Formula & Symmetry & System & Theory & Calculated energy gap [eV] & expt. \\
\hline
Pt1 Si1 Zr1 & F$\bar{4}$3m & - & HSE06 & 1.81 & - \\
Bi1 O6 Sn2 Ta1 & Pmm2 & - & r²SCANh & 2.52 & - \\
Cd2 S1 Se1 & R3m & biaxial ε$_{∥}$ = +1.5%, (0001) plane & PBE & 0.57 & - \\
Mo1 Te4 W1 & P2$_{1}$/m & strained +1.5% in shear between [010] and [001] & PBE & 0.00 & - \\
ZnSiO$_{3}$ (zinc metasilicate) & Ibam & biaxial ε$_{∥}$ = +3%, (001) plane & PBEsol & 3.35 & - \\
ZrSiC2 & P3m1 & - & HSE06@PBE & 1.62 & - \\
2H-molybdenum ditelluride & - & - & GW (G0W0@PBE) & 1.05 & band gap = 1.0 eV (2H, bulk, indirect) \\
WSe$_{2}$ (tungsten diselenide) & - & isolated sheet & r2SCAN & 1.65 & - \\
Ba2 O6 Sn1 Zr1 & P4/mmm & lattice fixed to that of Ba$_{2}$TiSnO$_{6}$ & r2SCAN & 3.92 & unstrained BaZr0.5Sn0.5O3 (alloy, Pm-3m): band gap = 4.2 eV (UV-vis diffuse reflectance at room temperature) \\
CsCl-type silver(I) chloride & - & - & PBE & 0.62 & AgCl (NaCl structure, Fm-3m): band gap = 3.25 eV (indirect, at low temperature) \\
tetragonal CsAuI$_{3}$ & - & - & LDA & 0.00 & optical gap = 1.31 eV (distorted perovskite, optical reflectivity) \\
B-niobia & - & - & HSE06@PBE & 4.47 & Nb2O5 (phase not stated): band gap = 3.4 eV (n-type) \\